hexagonal MgPt2B (P6222)
functional: r2SCAN
bulk elastic modulus: 166 GPa

Na3As-type sodium phosphide
functional: r2SCAN
bulk elastic modulus: 27 GPa
expt.: bulk modulus 26.5 GPa (hexagonal Na3As-type, powder, 300 K, XRD pressure-volume data)

tetragonal Fe2Co3 (I4/mmm)
functional: r2SCAN
bulk elastic modulus: 202 GPa

Y5AuZn4 (P4/mmm)
functional: r2SCAN
bulk elastic modulus: 70 GPa

tetragonal CaZr2Pd3 (P4/mmm)
functional: r2SCAN
bulk elastic modulus: 94 GPa

monoclinic SiSe2F5 (C2/m)
functional: r²SCAN+rVV10
bulk elastic modulus: 40 GPa

orthorhombic La2Fe2In (Immm)
functional: r2SCAN
bulk elastic modulus: 57 GPa

hexagonal Zr3Ti2Sn3 (P63/mcm)
functional: r2SCAN
bulk elastic modulus: 116 GPa

cubic Mn2Ir6B (Fm-3m)
functional: r2SCAN
bulk elastic modulus: 270 GPa

tetragonal Pt2AuIn (I4/mmm)
functional: r2SCAN
bulk elastic modulus: 188 GPa

VMoSe2S2 (P-6m2)
functional: r²SCAN+rVV10
bulk elastic modulus: 48 GPa

narsarsukite (Na2TiSi4O11)
functional: r2SCAN
bulk elastic modulus: 65 GPa

Hf6InAl (P4/mmm)
functional: r2SCAN
bulk elastic modulus: 111 GPa

monoclinic SrZnSb (C2/m)
functional: r²SCAN+rVV10
bulk elastic modulus: 43 GPa

tetragonal Ba2PdBi5 (I4mm)
functional: r²SCAN+rVV10
bulk elastic modulus: 35 GPa

tetragonal Pd2Cu5Ag (I4/mmm)
functional: r2SCAN
bulk elastic modulus: 158 GPa